With PBE, we obtain for monoclinic Hg1 Se1 Te7 Zn7 [Pm, #6] (-2% uniaxial deformation along [001]) a calculated smallest direct gap of 0.534 eV. Calculations on tetragonal Al1 Tc2 [I4/mmm, #139] (uniaxial strain ∥ [001]: -2.25%, transverse dimensions constant) with PET-OMAD-S (machine-learned potential) yield an energy relative to the unstrained cell of 5.901 meV/atom and a uniaxial stress, positive in tension of -6.336 GPa. Calculations on rhombohedral Al2 As1 P1 [R3m, #160] ((0001) plane strained biaxially by -1%) with PBEsol yield a lowest optical phonon at the zone centre (negative if imaginary) of 84.15 cm⁻¹ and a mean electronic relative permittivity of 8.868. Calculations on monoclinic Ge3 O8 Si1 [C2/m, #12] (-1.6% uniaxial deformation along [100]) with HSE06 yield a calculated band gap of 4.37 eV. Calculations on tetragonal Al5 As2 Sb3 [I-4m2, #119] ((001) plane strained biaxially by +0.5%) with PBE+D3(BJ) (remark: without LO-TO splitting) yield a highest zone-center phonon frequency of 358 cm-1. Calculations on tetragonal Hf1 O3 Sr1 [P4/mbm, #127] ((110) plane strained biaxially by -4.5%) with PBEsol (remark: doubtful) yield an energy relative to the unstrained cell of 76.92 meV/atom. Calculations on rhombohedral Al4 As1 P1 Sb2 [R3m, #160] with SevenNet-l3i5 (machine-learned potential) yield a shear modulus (Hill average) of 25.58 GPa, a Young's modulus (Hill average) of 66.71 GPa, an elastic constant C11 of 90.81 GPa, an elastic constant C12 of 36.18 GPa, an elastic constant C13 of 38.10 GPa and an elastic constant C33 of 105.3 GPa. With PBEsol, we obtain for tetragonal Br2 Cl1 Cs1 Pb1 [P4/mmm, #123] ((100) plane strained biaxially by -0.8%) a hole mass (harmonic mean over directions) of 0.141 m_e, an energy relative to the unstrained cell of 1.069 meV/atom and a mean in-plane stress, positive in tension of -0.508 GPa. Calculations on VO2(R) with CHGNet 0.3.0 (machine-learned potential) (remark: doubtful: it relaxed to a cell whose proportions differ from the given one's by over 8%) yield a volume of 10.3 Å³/atom. When it is measured, the volume is 9.77 Å³/atom (diffraction). Calculations on cubic Pt [Fm-3m, #225] with r²SCAN yield a lattice constant a of 3.943 Å, a density of 21.13 g/cm³, a mean distance to the nearest neighbour of 2.788 Å, a shortest distance from Pt to its first shell of neighbours of 2.788 Å and a longest distance from Pt to its first shell of neighbours of 2.788 Å. In experiments on it, a = 3.916 Å (fcc) and the density is 21.45 g/cm³ (pure). With rigid-ion Morse (force field), we obtain for cubic Co2 O4 Si1 [Fd-3m, #227] ((001) plane strained biaxially by -1.5%) a volume of 9.5 Å³/atom. Experimentally, unstrained Co2 O4 Si1 (Pnma) has a volume of 10.56 Å³/atom (300 K, diffraction). With PBE, we obtain for tetragonal O6 Pb2 Ti1 Zr1 [I4mm, #107] (+1.5% uniaxial deformation along [001]) a hole mass (harmonic mean over directions) of 0.562 m_e, an energy relative to the unstrained cell of -0.039 meV/atom and a uniaxial stress, positive in tension of 0.162 GPa. With RPBE, we obtain for monoclinic Al1 Ga1 In1 N3 [Cm, #8] (+2.4% uniaxial deformation along [100]) a calculated smallest direct gap of 1.170 eV. Calculations on orthorhombic Ag1 Al1 Cu1 Pt1 [Pmmm, #47] (+0.5% uniaxial deformation along [010]) with optB88-vdW yield a density of states within about 0.2 eV of the Fermi level of 0.369 states/eV per atom, a mean Fermi velocity of 7.368 10⁵ m/s, an energy relative to the unstrained cell of 0.042 meV/atom and a uniaxial stress, positive in tension of 0.260 GPa. With PBEsol, we obtain for hexagonal Bi2 Cr3 Fe3 [P-6m2, #187] a calculated band gap of 0.00 eV. With MACE-MPA-0 (machine-learned potential), we obtain for monoclinic Au1 Bi1 Cu1 Sn1 [P2/m, #10] (-0.8% uniaxial deformation along [010]) a volume of 22.8 Å³/atom.